Simulation summary

With DFT-PBEsol, we obtain for Al5In3O12 [P1] a mean atomic volume of 9.5 Å^3/atom.
With optB88-vdW, we obtain for a two-dimensional (2D) nanosheet of Hf2SnS6 [C2/m, no. 12] (1 layer) an electron affinity of 5.89 eV.
Calculations on AlIn3P2As2 [Pm] with PW91 (remark: doubtful: it includes the strain energy of another functional's geometry) yield an excess enthalpy over a mechanical mixture of R3m In2PAs and R3m Al2PAs of 24.14 meV atom⁻¹.
Calculations on bcc Nb with MACE-MPA-0 (machine-learned potential) yield a mean atomic volume of 18.2 Å^3/atom. Measurements on it find a volume of 18.07 Å³/atom (diffraction).
Calculations on a neutral C-on-Si antisite in Si4Ge3C [P-43m, no. 215] (64-atom cell, from the pure elements) with DFT-PBE (remark: doubtful: it includes the strain energy of another functional's geometry) yield a formation enthalpy of 2.07 eV.
Calculations on N on the C site in B1 VC (1 in 16) with DFT (r2SCAN) yield an energy of substitution of -1.32 eV.
With r2SCAN+D4, we obtain for In2BiF [P4/nmm, no. 129] a density of states within about 0.4 eV of the Fermi energy of 0.263 states/eV per atom.
Calculations on CoPtGeSi [P21, no. 4] with DFT-PBE yield a ΔEf of -0.29 eV per atom.
Calculations on the (001) surface plane of keatite (SiO2) (4.6 Å film) with DFT-PBEsol yield a calculated direct band gap of 1.708 eV. In the lab, bulk SiO2 (P42/mnm) shows an optical gap of 8.75 eV (single crystal, 290 K, optical absorption threshold).
Calculations on a thin film exposing the (10-10) face of SnCu (about 7 Å thick, with Bi for the outermost Sn) with DFT-PBEsol yield a mean nearest-neighbor separation of 2.547 Å, a distance between the outermost atomic planes of 6.081 Å and a nearest-neighbour distance from a substitution site to the rest of the slab of 2.740 Å.
With DFT-PBEsol, we obtain for Ga4SbAs3 [P3m1] an a of 4.074 Å and a lattice constant c of 13.43 Å.
Calculations on the (10-11) surface of TiO2 [P6222] (7.8 Å film) with PW91 yield a calculated bandgap energy of 3.43 eV. In experiments on bulk TiO2 (anatase, I41/amd), the band gap is 3.2 eV (bulk value).
Calculations on the (111) surface of W [Im-3m] (3.6 Å film) with DFT-PBEsol yield a mean nearest-neighbor separation of 2.487 Å, a vertical distance between the film's topmost and bottommost nuclei of 2.317 Å and a shortest interatomic distance of 2.317 Å.
Calculations on Cd on the In site in Ti2InC MAX phase (1 in 8) with PW91 (remark: doubtful: it includes the strain energy of another functional's geometry) yield an energy of substitution of 0.49 eV.
Calculations on WGeSi(001) [Cmcm, no. 63] (11.6 Å film) with DFT-PBE yield a surface formation energy of 1.90 J m-2.
Calculations on ordered CdS0.5Se0.5 [R3m, no. 160] with PBE+D4 (remark: doubtful: it includes the strain energy of another functional's geometry) yield a ΔEf of -0.61 eV per atom.
Calculations on BaSrZrTiO6 [Pmm2, no. 25] with DFT-PBEsol yield a G_VRH of 85.78 GPa, a Hill-averaged Young's modulus of 215.5 GPa, a highest zone-center phonon frequency of the computed cell of 777.1 cm-1, a Poisson's ratio (Voigt–Reuss–Hill average) of 0.256, a polycrystalline longitudinal sound velocity of 6.785 km s⁻¹ and a vt (polycrystal) of 3.886 km s⁻¹.
With DFT-PBE, we obtain for InGa2As3(100) [Imm2, no. 44] (8.2 Å film) a calculated bandgap energy of 1.00 eV.
With DFT-PBE, we obtain for Bi-I(11-20) (9.2 Å film) a mean nearest-neighbor separation of 3.065 Å, a vertical distance between the film's topmost and bottommost nuclei of 6.703 Å and a shortest interatomic distance of 3.065 Å.
With DFT-PBEsol, we obtain for a neutral C vacancy in dolomite CaMgC2O6 [R-3] (40-atom cell) an average outward breathing displacement of the defect's nearest neighbours of -0.232 Å and a max. displacement of host atoms of 0.371 Å.
With DFT (r2SCAN), we obtain for Al substituting for Co (site 1 of 4) in TiTa2NbCo8 [P3m1] (12.5% Al) a density of states within about 0.4 eV of the Fermi energy of 1.138 states/eV per atom, a spin polarization P close to the Fermi level of -15.83 %, a net spin magnetic moment per cell of 7.746 μB and a largest single-site spin moment (m_max) of 1.500 μB.
Calculations on V substituting for Sn in Sc2ZnSnO6 [R3] (1 in 4) with DFT-PBEsol (remark: doubtful) yield an energy of substitution of -1.92 eV.
Calculations on a neutral vacancy on the S sublattice in a sheet of MoS2 (under -2.4% of biaxial strain in its plane, 36-atom cell, S-rich) with DFT-PBE yield a formation enthalpy of 2.31 eV.
With DFT (r2SCAN), we obtain for LaIr3Ge2 [P6/mmm] an a of 5.687 Å and a lattice constant c of 3.792 Å.